DFT results

Ta$_4$Ir in I4/m, tetragonal | HSEsol (remark: without LO-TO splitting) | highest phonon wavenumber at q = 0 (without LO–TO splitting): 210 cm-1
LaHBrI in P$\bar{3}$m1, trigonal | rev-vdW-DF2 (remark: without LO-TO splitting) | highest phonon wavenumber at q = 0 (without LO–TO splitting): 962 cm-1
C$_{18}$H$_{16}$S$_2$ in P2$_1$/c, monoclinic, 4.5 GPa | rVV10 (remark: without LO-TO splitting) | highest phonon wavenumber at q = 0 (without LO–TO splitting): 3182 cm-1
Na2TlNbO4 in I-42m | PBEsol (remark: without LO-TO splitting) | highest phonon wavenumber at q = 0 (without LO–TO splitting): 779 cm-1
CdO in Fm-3m, +2.25% uniaxial strain along [001] | r2SCAN (remark: without LO-TO splitting) | highest phonon wavenumber at q = 0 (without LO–TO splitting): 290 cm-1 [measured: unstrained CdO (rocksalt, Fm-3m): highest zone-centre phonon = 262 cm⁻¹ (infrared measurements)]
BaAu$_2$HfSe$_4$ in I222, orthorhombic | r2SCAN (remark: without LO-TO splitting) | highest phonon wavenumber at q = 0 (without LO–TO splitting): 235 cm-1
Mn$_2$MoS$_2$Se$_4$ in P3m1, trigonal | rVV10 (remark: without LO-TO splitting) | highest phonon wavenumber at q = 0 (without LO–TO splitting): 433 cm-1
ScZrNi$_4$Al$_2$ in P$\bar{6}$m2, hexagonal | PBEsol (remark: without LO-TO splitting) | highest phonon wavenumber at q = 0 (without LO–TO splitting): 356 cm-1
C$_4$H$_4$O$_2$ in P$\bar{1}$, triclinic, 4 GPa | r²SCAN+D3(BJ) (remark: without LO-TO splitting) | highest phonon wavenumber at q = 0 (without LO–TO splitting): 3155 cm-1
ordered W$_{0.5}$Mo$_{0.5}$IrNi$_2$ in Amm2, orthorhombic | r2SCAN (remark: without LO-TO splitting) | highest phonon wavenumber at q = 0 (without LO–TO splitting): 253 cm-1
Mg4HgTe5 in R-3m | PET-MAD-S 1.6 (machine-learned potential) (remark: without LO-TO splitting) | highest phonon wavenumber at q = 0 (without LO–TO splitting): 265 cm-1
Rh7Tl in Fm-3m | HSE06 (remark: without LO-TO splitting) | highest phonon wavenumber at q = 0 (without LO–TO splitting): 247 cm-1
Y$_2$Al$_3$ in Cmcm, orthorhombic | PET-OMat-S (machine-learned potential) (remark: without LO-TO splitting) | highest phonon wavenumber at q = 0 (without LO–TO splitting): 363 cm-1
Zn3AsCl3 in Pm | PET-OMAD-S (machine-learned potential) (remark: without LO-TO splitting) | highest phonon wavenumber at q = 0 (without LO–TO splitting): 305 cm-1
PtAgRu$_6$ in P2/m, monoclinic | HSE06 (remark: without LO-TO splitting) | highest phonon wavenumber at q = 0 (without LO–TO splitting): 251 cm-1
WCo$_2$Al$_3$ in P4/mmm, tetragonal | PBEsol (remark: without LO-TO splitting) | highest phonon wavenumber at q = 0 (without LO–TO splitting): 390 cm-1
SrAg$_2$Ga$_3$ in P6/mmm, hexagonal | PBEsol (remark: without LO-TO splitting) | highest phonon wavenumber at q = 0 (without LO–TO splitting): 203 cm-1
Mn$_2$Pd$_4$InP in R$\bar{3}$m, rhombohedral | MACE-MPA-0 (machine-learned potential) (remark: without LO-TO splitting) | highest phonon wavenumber at q = 0 (without LO–TO splitting): 239 cm-1
VCo$_4$Ga$_3$ in P4/mmm, tetragonal | PET-OMat-S (machine-learned potential) (remark: without LO-TO splitting) | highest phonon wavenumber at q = 0 (without LO–TO splitting): 272 cm-1
Sr2CaRuO6 in I4/m | HSE06 (remark: without LO-TO splitting) | highest phonon wavenumber at q = 0 (without LO–TO splitting): 780 cm-1
Cs2PoBr6 in Fm-3m | PBEsol (remark: without LO-TO splitting) | highest phonon wavenumber at q = 0 (without LO–TO splitting): 173 cm-1
Pt3PdCo4 in P4mm | PET-OMat-S (machine-learned potential) (remark: without LO-TO splitting) | highest phonon wavenumber at q = 0 (without LO–TO splitting): 248 cm-1
Cd$_2$Pb in Fm$\bar{3}$m, cubic, lattice parameters set to Mg$_2$Pb values | r2SCAN (remark: without LO-TO splitting) | highest phonon wavenumber at q = 0 (without LO–TO splitting): 110 cm-1
beta-Li3PO4 in Pmn21 | PBEsol (remark: without LO-TO splitting) | highest phonon wavenumber at q = 0 (without LO–TO splitting): 1025 cm-1 [measured: highest zone-centre phonon = 1093 cm⁻¹ (powder, infrared absorption)]
Y3In4Al2 in C2/m | PET-OMat-S (machine-learned potential) (remark: without LO-TO splitting) | highest phonon wavenumber at q = 0 (without LO–TO splitting): 260 cm-1
Ba2CdO3 in Pnma | MACE-MPA-0 (machine-learned potential) (remark: without LO-TO splitting) | highest phonon wavenumber at q = 0 (without LO–TO splitting): 407 cm-1
Al$_3$PAsSb in P3m1, trigonal | PBEsol (remark: without LO-TO splitting) | highest phonon wavenumber at q = 0 (without LO–TO splitting): 425 cm-1
Mn$_3$FePdNi$_3$ in P4mm, tetragonal | MACE-MPA-0 (machine-learned potential) (remark: doubtful: it relaxed to a cell whose proportions differ from the given one's by over 8%; without LO-TO splitting) | highest phonon wavenumber at q = 0 (without LO–TO splitting): 234 cm-1
C$_5$H$_{12}$N$_2$S in P2$_1$/c, monoclinic, 1 GPa | rVV10 (remark: without LO-TO splitting) | highest phonon wavenumber at q = 0 (without LO–TO splitting): 3235 cm-1
Ti$_3$Ni$_5$ in Cmmm, orthorhombic | MACE-MPA-0 (machine-learned potential) (remark: doubtful: it relaxed to a cell whose proportions differ from the given one's by over 8%; without LO-TO splitting) | highest phonon wavenumber at q = 0 (without LO–TO splitting): 270 cm-1
C12H8AgN5O3 in #5, P = 4 GPa | rVV10 (remark: without LO-TO splitting) | highest phonon wavenumber at q = 0 (without LO–TO splitting): 3185 cm-1
Mg$_4$RuAu$_3$ in P4/mmm, tetragonal | PET-OMat-S (machine-learned potential) (remark: without LO-TO splitting) | highest phonon wavenumber at q = 0 (without LO–TO splitting): 283 cm-1